DFT results

Compound; Symmetry; Case; Functional; Result; measured
YLuAl2O6; P-3m1; -; DFT-PBE; energy of formation -3.21 eV/atom; -
ScTaPd2Ga2; Pmc21; -; DFT-PBEsol; density of states within about 0.4 eV of the Fermi level 0.678 states/eV per atom; -
KBiV2O6; P4mm; -; PBE+U; volume 14.4 Å³/atom; -
CaF2-type cobalt disilicide; -; +2.4% strain along [111], no Poisson relaxation; DFT-PBEsol; "density of states within about 0.2 eV of the Fermi level 0.348 states/eV per atom; mean Fermi velocity 7.389 10⁵ m/s; energy relative to the unstrained cell 7.117 meV/atom; uniaxial stress, positive in tension 7.338 GPa"; -
cubic lithium antimonide; -; keeping the Li3Bi lattice; DFT-PBEsol; "mean distance to the nearest neighbour 2.877 Å; mean distance from the Sb site to its 8 nearest neighbours 2.877 Å"; -
TaRuIrCo; Pmmm; at 7.5 GPa; DFT-PBE; "lattice constant a 3.771 Å; lattice constant b 3.785 Å; lattice constant c 3.839 Å; density 16.15 g/cm³; mean distance to the nearest neighbour 2.672 Å; mean distance from the Ir site to its 12 nearest neighbours 2.686 Å"; -
WMoSSe3; P3m1; +2% uniaxial strain along [11-20], other dimensions held; PBE+D3(BJ); mean electron mass 0.73 m_e; -
NiFe; P4mm; initialized in the P4mm phase; DFT-PBEsol; net moment 1.59 μB/atom; Fe0.5Ni0.5 (alloy, Fm-3m): saturation moment per atom = 1.65 μB (magnetisation)